DFT results

With r2SCAN, we obtain for BaCu$_{2}$GeSe$_{4}$ (space group P3$_{1}$21, #152) a rigidity modulus of 27 GPa and a Young modulus of 68 GPa.
Calculations on PbTcO3 (space group C2221) with HSE06 yield a calculated smallest direct band-gap energy E$_{g}$,dir of 2.80 eV.
Calculations on KZr$_{2}$O$_{2}$N (space group P6$_{3}$mc, #186) with PBEsol yield a rigidity modulus of 88 GPa and a Young modulus of 220 GPa.
Calculations on Ni$_{3}$Ge$_{2}$ (space group Pmma, #51) with PBEsol yield a volume per atom of 12.4 Å^3/atom.
With r²SCAN+U ΔSCF, scaled to measurement, we obtain for RbCaVO$_{4}$ (space group P2$_{1}$/m, #11) an estimated lowest 4f→5d absorption energy of Ce³⁺ of 3.04 eV.
With r2SCAN, we obtain for Yb (space group Fm$\bar{3}$m, #225) a net spin moment of 0.00 μ_B/atom.
Calculations on delta-UO$_{3}$ with r2SCAN yield a volume per atom of 17.7 Å^3/atom. Experimentally, UO3 (Pm-3m) has a volume of 17.82 Å³/atom (diffraction).
Calculations on CrTe2 (space group P-3m1) with r²SCAN+rVV10 (remark: the magnetic order is undecided) yield a net spin moment of 0.00 μ_B/atom. When CrTe2 (1T, P-3m1) is measured, the saturation moment per atom is 1 μB (film, 5 K, approximate, 7 monolayers thick, MBE-grown, XMCD).
With r²SCAN+rVV10, we obtain for the (211) surface of Zn15SnTe16 (space group I-43m) (remark: perhaps lowered by a distortion) a surface energy γ of 0.49 J/m^2.
With HSE06, we obtain for K$_{2}$CuAsS$_{4}$ (space group I$\bar{4}$, #82) a calculated smallest direct band-gap energy E$_{g}$,dir of 2.57 eV, a bandgap calculated with spin–orbit coupling (SOC) of 2.56 eV, a density of 2.85 g/cm3 and a signed distance to the hull of all other phases (positive above) of 11 meV per atom.
Calculations on Hf$_{15}$OsO$_{32}$ (space group P1, #1) with HSE06 yield a calculated E$_{gap}$ of 2.67 eV.
With r2SCAN, we obtain for FePd4 (space group C2/m) a bulk modulus B$_{0}$ of 175 GPa.